- monoclinic Cu2S3Sn(010) surface, 11.6 Å film: GGA-PBE (remark: doubtful: the cells may differ in a second way, such as a distortion that only some of them made, so their differences needn't come from the stated change) calculated band gap 0.00 eV
- rhombohedral Na (space group R-3m): WC calculated band gap 0.00 eV [lab value: Na (bcc, Im-3m): band gap 0 eV (a metal, no gap)]
- rhombohedral Ag4Al3GaO8 (space group R-3m): HSEsol calculated band gap 2.63 eV
- SeS (space group P4/mmm), (001) surface, 11.0 Å film: r²SCAN calculated band gap 0.00 eV
- Li2BiNbO6 (space group R3): HSE06@PBE calculated band gap 2.98 eV
- 2H-Au(0001) surface, 9.6 Å film: GGA-PBEsol calculated band gap 0.00 eV [lab value: bulk Au (Fm-3m): band gap 0 eV (a metal, no gap)]
- monoclinic HfNbO8TiV (space group Pm): GGA-PBEsol calculated band gap 0.00 eV
- AgLiCl2 (space group R-3m), (10-10) surface, 4.3 Å film: HSE06@PBE calculated band gap 2.97 eV
- orthorhombic BaO6SrZr2 (space group Pmn21): HSE06 calculated band gap 4.92 eV
- 2H-S2Ta, freestanding sheet, 3 layers: r2SCAN+D3(BJ)-ATM calculated band gap 0.00 eV
- orthorhombic CHfSiTi(100) surface (space group Pmn21), 7.6 Å film: GGA-PBEsol calculated band gap 0.00 eV
- ZnSiN2 (space group R-3m), (11-20) surface, 8.5 Å film: GGA-PBEsol calculated band gap 1.31 eV
- monoclinic Al10InMg (space group C2/m): GGA-PBE calculated band gap 0.00 eV
- orthorhombic GeSSe (space group I212121): PBE0 calculated band gap 3.27 eV
- tetragonal GeO4Zr(001) surface (space group I41/a), 10.5 Å film: BLYP calculated band gap 3.89 eV
- tetragonal F4MgZn (space group P-421m): GGA-PBEsol calculated band gap 4.92 eV
- In3PAs2 (space group Imm2), (100) surface, 4.3 Å film: HSE06 calculated band gap 2.25 eV [lab value: bulk In3PAs2 (alloy, F-43m): band gap 0.7 eV (0 K, transmission edge and photoluminescence)]
- anatase O2Ti: LAK calculated band gap 2.73 eV [lab value: band gap 3.2 eV (anatase)]
- 1T-HfS2: PBE0@PBE calculated band gap 2.41 eV [lab value: band gap 1.96 eV (n-type)]
- rhombohedral Al2AsSb(11-20) surface (space group R3m), 8.5 Å film: HSE06@PBE calculated band gap 1.50 eV
- rhombohedral GeSe(11-20) surface (space group R3m), 11.7 Å film: GGA-PBE calculated band gap 0.68 eV [lab value: bulk GeSe (Pnma): band gap 1.08 eV (indirect)]
- sinoite (N2OSi2), (110) facet, 14.2 Å film: PBE+D3(BJ) calculated band gap 3.73 eV
- I-Cu2S4W, freestanding sheet, 1 layer: SCAN calculated band gap 1.77 eV [lab value: Cu2S4W (I-42m): optical gap 2.1 eV (roughly, at an unstated temperature, by diffuse reflectance, on a powder)]
- monoclinic Al6As3PSb2 (space group Pm): HSE06@PBE calculated band gap 1.36 eV